When Cd0.75Zn0.25O (alloy, Fm-3m) is measured, the optical gap is 2.8 eV.
Task: estimate the HSE06 hybrid DFT result for ordered Cd0.75Zn0.25O (R3m).
Answer: calculated smallest direct gap 1.125 eV

Task: estimate the DFT (PBEsol) result for SiPtO4 (P2/m).
Answer: calculated smallest direct gap 0.379 eV

Q: What does DD-r²SCANH give for Ga2GeTe (I-42d) (pressure: 4 GPa)?
A: The calculated smallest direct gap is 1.417 eV.

Task: estimate the HSE06 hybrid DFT result for ordered MgSe0.5Te0.5 (P3m1).
Answer: calculated smallest direct gap 2.632 eV

When BeO (P63mc) is measured, the band gap is 10.6 eV.
Task: estimate the HSE06 hybrid DFT result for B1 beryllium oxide.
Answer: calculated smallest direct gap 10.63 eV

Q: What does rev-vdW-DF2 give for Pb2SnCl6 (R-3m) (lattice fixed to that of Pb2SnBr6) (remark: doubtful: a control may not isolate what it is meant to, or may not be quite as described)?
A: The calculated smallest direct gap is 2.821 eV.

Q: What does DFT (PBEsol) give for SrPtTeO6 (P312)?
A: The calculated smallest direct gap is 2.402 eV.

Q: What does PBE0 give for SrAgSCl (P4/nmm)?
A: The calculated smallest direct gap is 2.905 eV.

Q: What does DD-RSH-CAM give for bcc tellurium hexafluoride?
A: The calculated smallest direct gap is 13.34 eV.

When unstrained ZnO (P63mc) is measured, the band gap is 3.37 eV (300 K).
Q: What does HSE06 hybrid DFT give for rock-salt zinc oxide (Fm-3m) (uniaxial [001] strain of +1.5%, laterally clamped)?
A: The calculated smallest direct gap is 3.679 eV.

Task: estimate the r²SCAN+rVV10 result for Ca2IrH5 (I4mm).
Answer: calculated smallest direct gap 0.990 eV

Q: What does DFT (PBEsol) give for Ba3O2Se (P-3m1)?
A: The calculated smallest direct gap is 1.637 eV.

Q: What does HSE06 hybrid DFT give for NaScPoTe (R-3m)?
A: The calculated smallest direct gap is 1.868 eV.

Task: estimate the HSE06 hybrid DFT result for ZnIn2SnO6 (R3) (uniaxial [0001] strain of +2.4%, laterally clamped).
Answer: calculated smallest direct gap 2.871 eV

Q: What does mBEEF give for LiScRhSb (F-43m)?
A: The calculated smallest direct gap is 1.263 eV.

Q: What does evGW0@PBEsol give for AlB2N3 (Cmc2_1) (pressure: 12 GPa)?
A: The calculated smallest direct gap is 6.482 eV.